DFT results

KClF4 in I4/mcm | DFT-PBEsol | Hill-averaged shear modulus G_H: 8.41 GPa | E_Hill: 22.29 GPa | elastic modulus C11: 26.88 GPa | elastic modulus C12: 17.46 GPa | elastic modulus C13: 16.60 GPa
PbGe₃ in P6̄m2, no. 187 | PET-OMat-S (machine-learned potential) | Hill-averaged shear modulus G_H: 21.23 GPa | E_Hill: 54.99 GPa | elastic modulus C11: 75.22 GPa | elastic modulus C12: 29.41 GPa | elastic modulus C13: 28.05 GPa | elastic modulus C33: 80.85 GPa
BiSb₃Se₃Te₃ in R3m, no. 160 | PET-MAD-S 1.6+D3(BJ) (machine-learned potential) | Hill-averaged shear modulus G_H: 18.45 GPa | E_Hill: 46.49 GPa
Hf₃Ti₂Ge₃ in P6₃/mcm, no. 193 | PET-OMat-S (machine-learned potential) | Hill-averaged shear modulus G_H: 76.87 GPa | E_Hill: 193.0 GPa | elastic modulus C11: 250.8 GPa | elastic modulus C12: 118.6 GPa | elastic modulus C13: 48.64 GPa | elastic modulus C33: 255.4 GPa
cadmium gallate in R3m, no. 160 | MACE-MPA-0 (machine-learned potential) (remark: doubtful: the cell is unstable against strain in DFT) | Hill-averaged shear modulus G_H: 37.18 GPa | E_Hill: 100.9 GPa | elastic modulus C11: 203.7 GPa | elastic modulus C12: 102.6 GPa | elastic modulus C13: 64.96 GPa | elastic modulus C33: 191.3 GPa
RuNi₂Co₃ in P3m1, no. 156 | MACE-MPA-0 (machine-learned potential) | Hill-averaged shear modulus G_H: 98.97 GPa | E_Hill: 255.8 GPa | elastic modulus C11: 365.2 GPa | elastic modulus C12: 160.7 GPa | elastic modulus C13: 106.0 GPa | elastic modulus C33: 372.8 GPa
Hg₅Zn₃SSe₇ in R3m, no. 160 | PET-OMat-S (machine-learned potential) | Hill-averaged shear modulus G_H: 18.16 GPa | E_Hill: 48.21 GPa | elastic modulus C11: 72.88 GPa | elastic modulus C12: 32.09 GPa | elastic modulus C13: 31.36 GPa | elastic modulus C33: 85.23 GPa
lanthanum lutetium oxide in P3m1, no. 156, in the LaScO₃ lattice | DFT-PBEsol | Hill-averaged shear modulus G_H: 48.46 GPa | E_Hill: 132.9 GPa | elastic modulus C11: 270.8 GPa | elastic modulus C12: 194.0 GPa | elastic modulus C13: 122.9 GPa
CaRuO3 in Cmcm | DFT-PBEsol | Hill-averaged shear modulus G_H: 86.29 GPa | E_Hill: 222.8 GPa | VRH Poisson's ratio: 0.291 | longitudinal sound speed in the polycrystalline material: 7.128 km s⁻¹ | v_t (polycrystal): 3.869 km s⁻¹ | θ_D from the mean sound velocity: 579.7 K; vs measured: Debye temperature = 607 K (polycrystal, calorimetric, low-temperature heat capacity)
Li₃V₃S₅Se in Cm, no. 8 | PET-OMAD-S (machine-learned potential) | Hill-averaged shear modulus G_H: 43.33 GPa | E_Hill: 108.2 GPa
Mg6SSe3Te2 in P3m1 | PET-OMat-S+D3(BJ) (machine-learned potential) | Hill-averaged shear modulus G_H: 12.10 GPa | E_Hill: 33.34 GPa | elastic modulus C11: 65.66 GPa | elastic modulus C12: 40.61 GPa | elastic modulus C13: 33.14 GPa | elastic modulus C33: 66.61 GPa
In2Ga3AlSb6 in Cm | PET-MAD-S 1.6 (machine-learned potential) | Hill-averaged shear modulus G_H: 25.79 GPa | E_Hill: 65.26 GPa
ordered AlP₀.₃₇₅As₀.₆₂₅ in Amm2, no. 38 | PET-OMat-S (machine-learned potential) | Hill-averaged shear modulus G_H: 41.73 GPa | E_Hill: 105.0 GPa | VRH Poisson's ratio: 0.258 | Vickers hardness (empirical model): 6.302 GPa | longitudinal sound speed in the polycrystalline material: 6.367 km s⁻¹ | v_t (polycrystal): 3.638 km s⁻¹
ordered Sc₀.₅Al₀.₅N in P3m1, no. 156, in the InAlN₂ lattice | DFT-PBEsol | Hill-averaged shear modulus G_H: 67.37 GPa | E_Hill: 173.8 GPa | elastic modulus C11: 247.8 GPa | elastic modulus C12: 88.26 GPa | elastic modulus C13: 85.56 GPa
lonsdaleite-type tin | DFT-PBEsol | Hill-averaged shear modulus G_H: 22.71 GPa | E_Hill: 57.76 GPa | elastic modulus C11: 75.45 GPa | elastic modulus C12: 29.44 GPa | elastic modulus C13: 20.33 GPa | elastic modulus C33: 88.32 GPa; vs measured: Sn (body-centred tetragonal, I41/amd): Young's modulus = 55 GPa; Sn (β-Sn (white), I41/amd): shear modulus = 19.9 GPa
Zn₂GeP₂Cl₂ in C2, no. 5 | PET-OMat-S+D3(BJ) (machine-learned potential) | Hill-averaged shear modulus G_H: 18.76 GPa | E_Hill: 46.61 GPa | VRH Poisson's ratio: 0.242 | longitudinal sound speed in the polycrystalline material: 3.909 km s⁻¹ | v_t (polycrystal): 2.280 km s⁻¹ | θ_D from the mean sound velocity: 268.3 K